Computed values

With r²SCAN, we obtain for CaV4O5 [I4/m] a mass density of 5.11 g cm⁻³, an energy above the lowest-energy combination of other phases of 65 meV atom⁻¹ and an energy of cohesion of 5.89 eV atom⁻¹.
Calculations on LiAuF2 [R-3m] with HSE06 yield a calculated E_gap of 2.17 eV.
With HSE06, we obtain for LuScCm2O6 [C2/m] a calculated E_gap of 3.80 eV.
With r²SCAN+U, we obtain for Ba2CoO3 [C2/m] a net magnetization of 0.00 Bohr magnetons per atom.
Calculations on potassium hexachloromanganate(IV) [Fm-3m] with r²SCAN+U yield a mass density of 2.51 g cm⁻³ and an energy above the lowest-energy combination of other phases of -32 meV atom⁻¹. As measured, it has a density of 2.56 g/cm³ (K2PtCl6 type, powder, X-ray density).
With r²SCAN, we obtain for NaRaSF [P4/nmm] a heat of formation of -2.57 eV atom⁻¹.
Calculations on CdI2-type zirconium(IV) selenide with diffusion Monte Carlo on cohesion (with LDA's fixed nodes, against r²SCAN) yield a change in cohesive energy on going from DFT to diffusion QMC of 0.13 eV atom⁻¹.
Calculations on Rb2HgNiF6 [Fm-3m] (transition: Néel) with PBE force theorem, mean field yield a mean-field T_N from force-theorem exchange parameters of 85 K.
Calculations on AgYTe2 [R-3m] with HSE06 yield a calculated E_gap of 1.57 eV.
With r²SCAN, we obtain for Cs2KAgF6 [Fm-3m] (bands: r2scan) a bandwidth W of the frontier d states of 0.24 eV, a largest transfer integral within the frontier d-band manifold of 0.029 eV and a spread of the on-site energies of the frontier d orbitals of 0.00 eV.
With r²SCAN+rVV10, we obtain for Sr3Re2O7 [I4/mmm] a net magnetization of 0.00 Bohr magnetons per atom.
With r²SCAN+rVV10, we obtain for TaI3Br2 [P-1] a heat of formation of -0.73 eV atom⁻¹.
With r²SCAN+D4, we obtain for AlSbO3 [R-3] a mass density of 4.68 g cm⁻³ and an energy above the lowest-energy combination of other phases of -7 meV atom⁻¹.
Calculations on Rb2KMoF6 [Fm-3m] (gap: HSE06, wavelength: 589, thickness: 500) with an independent-particle absorption spectrum (r²SCAN, shifted to HSE06's gap) yield a calculated energy of the absorption threshold above the fundamental gap of 3.35 eV, a polarization anisotropy of the absorption onset of 0.00 eV, an absorption coefficient at 589 nm of 0.00 per μm, a theoretical maximum solar cell efficiency for a film 500 nm thick of 0.0 %, a n(589 nm) of 1.48 and a birefringence value (Δn) at λ = 589 nm of 0.000.
Calculations on ScPt2Ga [Pnma] with r²SCAN yield a heat of formation of -1.05 eV atom⁻¹.
Calculations on Ba6Mn2PdTe3O18 [Immm] with r²SCAN+U yield a mass density of 6.75 g cm⁻³ and an energy above the lowest-energy combination of other phases of 16 meV atom⁻¹.
With r²SCAN, we obtain for NaLi2AsS4 [Pmn2_1] a net magnetization of 0.00 Bohr magnetons per atom.
Calculations on Gd2CuAgGe2 [Pmn21] with r²SCAN yield a heat of formation of -0.67 eV atom⁻¹.
With r²SCAN, we obtain for KTlOF2 [P4/mmm] a net magnetization of 0.00 Bohr magnetons per atom.
Calculations on Pu2C3-type Lu2C3 [I-43d] with r²SCAN yield a calculated E_gap of 0.00 eV. When Lu2C3 (I-43d) is measured, the band gap is 0 eV (Pu2C3 type, a metal, no gap).
Calculations on Cr2PoO6 [C2/c] with r²SCAN+rVV10 yield a mass density of 6.72 g cm⁻³, an energy above the lowest-energy combination of other phases of 78 meV atom⁻¹ and an energy of cohesion of 4.81 eV atom⁻¹.
Calculations on lanthanum nickel manganese oxide [Fm-3m] with PBE yield a net magnetization of 0.50 Bohr magnetons per atom. In experiments on La2NiMnO6 (cation-ordered double perovskite, P21/c), the saturation moment per atom is 0.45 μB (powder, 5 K, magnetometry).
Calculations on K2CoO3 [Cmcm] with HSE06 yield a calculated direct gap E_g^dir of 2.37 eV and a mass density of 3.41 g cm⁻³.
With r²SCAN, we obtain for CsNaMn2As2 [P4mm] a calculated E_gap of 0.69 eV.
With r²SCAN+rVV10, we obtain for KLiLu2Te4 [R-3m] a net magnetization of 0.00 Bohr magnetons per atom.
Calculations on LiNi2NbO6 [R3] with r²SCAN yield a mass density of 5.32 g cm⁻³, an energy above the lowest-energy combination of other phases of 95 meV atom⁻¹ and an energy of cohesion of 5.28 eV atom⁻¹.
Calculations on rhombohedral Ba2BiSbO6 with PBE yield a mass density of 7.20 g cm⁻³, an energy above the lowest-energy combination of other phases of -28 meV atom⁻¹ and an energy of cohesion of 4.78 eV atom⁻¹.
With r²SCAN, we obtain for VMn2Sb3 [P6_322] a calculated E_gap of 0.00 eV.
Calculations on V2F5 [P2_1/c] with r²SCAN+U yield a mean atomic volume of 12.1 Å3/atom.
Calculations on YCuTe2 [P3m1] with r²SCAN yield a mass density of 5.99 g cm⁻³ and an energy above the lowest-energy combination of other phases of 29 meV atom⁻¹.
Calculations on NiCrO3 [R3c] with r²SCAN+U+rVV10 yield a heat of formation of -1.69 eV atom⁻¹.
Calculations on Ag2PdBr6 [P-31m] with r²SCAN+rVV10 yield a mean atomic volume of 25.2 Å3/atom.